We ran HSE06@PBE on the (001) surface of GeSiO4 (C2) (19.0 Å film) and found that its calculated band gap E<sub>g</sub> is 5.06 eV.

We ran optB88-vdW on SbVO<sub>4</sub> (I-4m2, tetragonal) (remark: not the ground state) and found that its calculated band gap E<sub>g</sub> is 0.00 eV.

In the lab, bulk AlAs (F-43m) shows a band gap of 2.2 eV (298 K). When the (110) surface of zinc-blende AlAs (F-43m) (16.2 Å film) is calculated with HSE06@PBE, the calculated band gap E<sub>g</sub> is 1.68 eV.

When K<sub>2</sub>Bi<sub>3</sub>Pb (R-3m, rhombohedral) is calculated with DFT-PBEsol, the calculated band gap E<sub>g</sub> is 0.00 eV.

When a (010)-oriented surface of In<sub>3</sub>Ga<sub>3</sub>Sb<sub>2</sub>As<sub>4</sub> (Cm, monoclinic) (12.8 Å film) is calculated with DFT-PBEsol, the calculated band gap E<sub>g</sub> is 0.50 eV.

We ran DFT-PBEsol on a (100)-oriented surface of HfGeO<sub>4</sub> (Cmmm, orthorhombic) (9.7 Å film) and found that its calculated band gap E<sub>g</sub> is 0.75 eV.

We ran rev-vdW-DF2 on a (11-20)-oriented surface of TaMoN<sub>2</sub> (P6<sub>3</sub>/mmc, hexagonal) (4.4 Å film) and found that its calculated band gap E<sub>g</sub> is 0.00 eV.

We ran HSE06@PBE on a two-dimensional structure of rhombohedral MoS<sub>2</sub> (3 layers) and found that its calculated band gap E<sub>g</sub> is 1.57 eV.

We ran PBE+D3(BJ) on a (110)-oriented surface of CuTe (Fm-3m, cubic) (7.6 Å film) and found that its calculated band gap E<sub>g</sub> is 0.00 eV.

Experiment gives MnAlGe (P4/nmm) a band gap of 0 eV (metallic, no gap). When Cu2Sb-type MnAlGe is calculated with rVV10, the calculated band gap E<sub>g</sub> is 0.00 eV.

When a sheet of BiSbSeTe2 (P21/m) (2 layers) is calculated with PBE+D3(BJ), the calculated band gap E<sub>g</sub> is 0.44 eV.

We ran GW (G0W0 from PBEsol) on InAlPAs (Pmm2) and found that its calculated band gap E<sub>g</sub> is 1.54 eV.

Measurements on bulk SiO2 (phase not stated) find a band gap of 9.0 eV (300 K). When a (110)-oriented surface of orthorhombic tridymite (SiO<sub>2</sub>) (C222<sub>1</sub>, orthorhombic) (13.2 Å film) is calculated with HSE06@PBE, the calculated band gap E<sub>g</sub> is 3.48 eV.

When a (11-20)-oriented surface of KAsF<sub>6</sub> (R-3, rhombohedral) (11.1 Å film) is calculated with HSE06@PBE, the calculated band gap E<sub>g</sub> is 7.99 eV.

When LiBiCl<sub>2</sub>Br<sub>2</sub> (Cmmm, orthorhombic) is calculated with PBE+D3(BJ), the calculated band gap E<sub>g</sub> is 2.63 eV.

Experimentally, bulk CdO (Fm-3m) has an optical gap of 2.3 eV. We ran hybrid DFT (HSE06) on a (110)-oriented surface of zinc-blende CdO (10.9 Å film) and found that its calculated band gap E<sub>g</sub> is 1.51 eV.

When bulk LiBO2 (P21/c) is measured, the optical gap is 7.56 eV (vacuum-UV transmission cutoff). We ran HSE06@PBE on a (010)-oriented surface of monoclinic LiBO<sub>2</sub> (6.6 Å film) and found that its calculated band gap E<sub>g</sub> is 6.83 eV.

Experimentally, bulk AgAlSe2 (chalcopyrite, I-42d) has a band gap of 2.55 eV. When the (110) surface of chalcopyrite AgAlSe2 (I-42d) (6.3 Å film) is calculated with HSE06@PBE, the calculated band gap E<sub>g</sub> is 2.13 eV.

In experiments on Si0.5Ge0.5 (alloy, amorphous), the optical gap is 1.43 eV (film, hydrogenated a-Si,Ge:H, about 50 at.% Ge, magnetron sputtered, Tauc plot). We ran HSE06@PBE on zinc-blende SiGe (F-43m) and found that its calculated band gap E<sub>g</sub> is 1.09 eV.

Experimentally, ZrSSe (P-3m1) has a band gap of 1.46 eV (single crystal, n-type, approximate). We ran PBE+D3(BJ) on a two-dimensional structure of ZrSSe (P3m1, trigonal) (5 layers) and found that its calculated band gap E<sub>g</sub> is 0.43 eV.

Measurements on bulk HfSiO4 (amorphous) find a band gap of 6.0 eV. We ran PBE0@PBE on a (110)-oriented surface of HfSiO<sub>4</sub> (I4<sub>1</sub>/amd, tetragonal) (9.3 Å film) and found that its calculated band gap E<sub>g</sub> is 7.06 eV.

When a (100)-oriented surface of HPbOBr (Pnma, orthorhombic) (7.3 Å film) is calculated with DFT (LDA), the calculated band gap E<sub>g</sub> is 2.76 eV.

We ran DFT (LDA) on InGaAlBN4 (Pm) and found that its calculated band gap E<sub>g</sub> is 1.46 eV.

Experiment gives CdS (F-43m) a band gap of 2.4 eV (zincblende, 300 K, direct). We ran HSE06@PBE on zinc-blende CdS and found that its calculated band gap E<sub>g</sub> is 2.10 eV.